DFT results

[PBEsol+D3] triclinic ordered InSe₀.₂₅S₀.₇₅ [No. 1], (001) plane strained biaxially by +0.75%: directional harmonic mean hole mass ⟨1/mh*⟩⁻¹ = 0.354 m0
[DFT (PBEsol)] Hf₂VS₆, sheet (remark: doubtful): electronic DOS in a window of about ±0.2 eV centered on the Fermi energy = 0.462 states/eV per atom, maximum site-projected spin moment = 0.923 μB
[PBE0@PBE] monoclinic Ge₄STeSe₂ [No. 6]: calculated band gap = 1.84 eV
[DFT (PBEsol)] monoclinic ZnSeO₄ [No. 13]: calculated smallest direct gap = 0.521 eV
[LAK] Ba2TiPbO6 [Fm-3m]: E_f = -2.69 eV per atom
[PBE+D3(BJ)] WReTe4 [P21/m], at 6 GPa: electronic DOS in a window of about ±0.4 eV centered on the Fermi energy = 0.418 states/eV per atom
[GFN1-xTB (tight binding)] RuCo2NiSi8 [Cmmm] (remark: doubtful: it relaxed to a cell whose proportions differ from the given one's by over 8%): Hill shear modulus = 29.50 GPa, E_VRH = 82.34 GPa, Poisson's ratio (Hill) = 0.395, longitudinal sound velocity vl (polycrystalline) = 6.014 km/s, polycrystalline shear wave velocity = 2.501 km/s, Debye temperature (elastic) = 343.6 K
[DFT (PBEsol)] monoclinic GaScO₃ [No. 8], under +1.8% shear between [001] and [010]: E(ε) − E(0) = 0.678 meV per atom, σ_shear = 1.075 GPa
[PBE+D3] Te-I: lowest zone-center optical phonon frequency (negative if imaginary) = 79.34 cm^-1
[vdW-DF-C09] Ruddlesden-Popper Ba₂SnO₄, ε_biax = -3.6% in the (001) plane, all other strains zero: lowest zone-center optical phonon frequency (negative if imaginary) = 109.9 cm^-1
[r2SCAN meta-GGA] cubic SnC₇ [No. 215]: Hill shear modulus = 205.7 GPa, E_VRH = 495.2 GPa, elastic modulus C11 = 530.9 GPa, elastic modulus C12 = 152.4 GPa, elastic modulus C44 = 217.4 GPa
[DFT (PBE)] cubic YAl₂ [No. 227]: E_f = -0.54 eV per atom [observed: formation enthalpy -160.4 kJ/mol (Calvet calorimetry)]
[DFT-LDA] MgGeO2 [Amm2]: volume = 11.4 Å³/atom
[PBE+D3(BJ)] monoclinic Bi₅SbSe₄Te₅ [No. 8], (001) plane strained biaxially by +2.4%: length of lattice vector a = 22.65 angstrom, cell parameter along the b axis = 4.363 angstrom, unit-cell parameter c = 10.79 angstrom, calculated density = 7.443 g/cc, average nearest-neighbor distance ⟨dNN⟩ = 2.977 angstrom, shortest Sb–neighbor distance in the first coordination shell = 2.994 angstrom
[DFT (PBE)] tetragonal AgNaO [No. 123] (remark: without LO-TO splitting): highest Γ-point phonon frequency = 570 cm^-1
[DFT (PBEsol)] TaZrN2 [P4/mmm]: calculated density = 11.28 g/cc, average nearest-neighbor distance ⟨dNN⟩ = 2.227 angstrom, length of lattice vector a = 3.150 angstrom, unit-cell parameter c = 4.453 angstrom, mean Zr-site bond distance (CN = 6) = 2.227 angstrom